GLLB-SC predicts that monoclinic Zn₂CdTe₃ in Cc, no. 9 (+0.75% (001) biaxial strain) has a calculated band-gap energy of 1.56 eV.
GW (G₀W₀@r2SCAN) predicts that hexagonal Ga₂SrP₂ in P6₃/mmc, no. 194 (in the SrAl₂P₂ lattice) has a calculated band-gap energy of 0.90 eV.
DFT (r2SCAN) predicts that orthorhombic In₂V₃TiHf₂C₂ in Fmmm, no. 69 has a mean density of states in a window of roughly ±0.4 eV centred on E_F of 0.724 states/eV per atom and a highest Gamma-point phonon wavenumber of the calculated cell of 668.4 cm⁻¹.
HSE03 predicts that orthorhombic copper germanate (+1% equibiaxial strain in (001), other strain components zero) (remark: not the ground state) has a calculated band-gap energy of 3.06 eV. Experimentally, unstrained CuGeO3 (Pmma) has an optical gap of 3.5 eV (roughly, at an unstated temperature, from the absorption edge).
SevenNet-l3i5 (machine-learned potential) gives tetragonal In₄AgNi in P4/mmm, no. 123 a V/N of 22.9 Å³ per atom.
PET-OMAD-S (machine-learned potential) predicts that tetragonal AlIn₄CuSe₈ in P-42m, no. 111 has a V/N of 26.6 Å³ per atom.
PET-OMAD-S+D3(BJ) (machine-learned potential) predicts that orthorhombic ordered In₀.₈Ga₀.₂N in Imm2, no. 44 has a heat of formation of -0.16 eV per atom.
DFT (PBEsol) gives rhombohedral AlIn₂Sc₄N₇ in R3m, no. 160 a V/N of 11.2 Å³ per atom.
DFT (PBEsol) predicts that trigonal CoSrO₆Br in P312, no. 149 (-0.5% uniaxial deformation along [0001]) has a V/N of 12.4 Å³ per atom.
SevenNet-0 (machine-learned potential) predicts that BaIrBr6 in R-3m (remark: doubtful: it relaxed to a cell whose proportions differ from the given one's by over 8%) has an elastic stiffness c11 of 7.46 GPa, an elastic stiffness c12 of 7.20 GPa, an elastic stiffness c13 of 13.19 GPa, an elastic stiffness c33 of 49.47 GPa and an elastic stiffness c44 of 8.00 GPa.
DD-r2SCANH predicts that orthorhombic SrBa₂O₃ in Immm, no. 71 (+3% uniaxial deformation along [010]) has a calculated direct band gap of 4.890 eV.
DFT (PBEsol) gives tetragonal Zn₄SSe₂Te in P-4m2, no. 115 a harmonic mean of the directional hole effective masses of 0.236 m_0, a Hill-averaged shear modulus G_H of 28.37 GPa, an aggregate Young's modulus Y (VRH) of 74.03 GPa, an elastic stiffness c11 of 110.2 GPa and an elastic stiffness c12 of 30.26 GPa.
AM05 predicts that orthorhombic Pd₃MnO₆ in Cmmm, no. 65 has a net spin moment of 0.43 μB per atom.
rSCAN predicts that rhombohedral Zn₃RhSc₂ in R-3m, no. 166 (remark: doubtful: it includes the strain energy of another functional's geometry) has a heat of formation of -0.57 eV per atom.
hybrid DFT (HSE06) predicts that tetragonal ZnFeMn₂ in P4/mmm, no. 123 (remark: doubtful: it relaxed to a cell whose proportions differ from the given one's by over 8%) has a net spin moment of 2.70 μB per atom.
r2SCAN+D3(BJ) predicts that SrMgC2O6 in R-3 (-2% biaxial strain in the (0001) plane) has an energy relative to the unstrained structure of 5.700 meV/atom and a mean in-plane stress σ_∥ (positive = tensile) of -4.021 GPa.
hybrid DFT (HSE06) gives tetragonal ZrHfCN in I4₁md, no. 109 a heat of formation of -1.50 eV per atom.
hybrid DFT (HSE06) gives orthorhombic TiHf₄Sc in Amm2, no. 38 a heat of formation of 0.01 eV per atom.
SG4 gives Al3BN2P2 in Cm a heat of formation of -0.65 eV per atom.
r2SCAN+rVV10 gives trigonal ReZrSeTe₃ in P3m1, no. 156 a minimum optical phonon frequency ω_min at the Γ point (imaginary modes negative) of 20.22 cm⁻¹.
DFT (r2SCAN) gives orthorhombic SnNi₄Y₂Si₃ in Amm2, no. 38 a V/N of 15.9 Å³ per atom.
BEEF-vdW gives orthorhombic SnSrO₂ in Pmmn, no. 59 (remark: doubtful) a harmonic mean of the directional hole effective masses of 1.994 m_0.
DFT (PBEsol) gives cubic cobalt(II) sulfide in F-43m, no. 216 a mean density of states in a window of roughly ±0.4 eV centred on E_F of 1.017 states/eV per atom and a highest Gamma-point phonon wavenumber of the calculated cell of 413.8 cm⁻¹.
hybrid DFT (HSE06) predicts that tetragonal Ni₂NbSi₂ in I4/mmm, no. 139 has a mean density of states in a window of roughly ±0.2 eV centred on E_F of 0.289 states/eV per atom.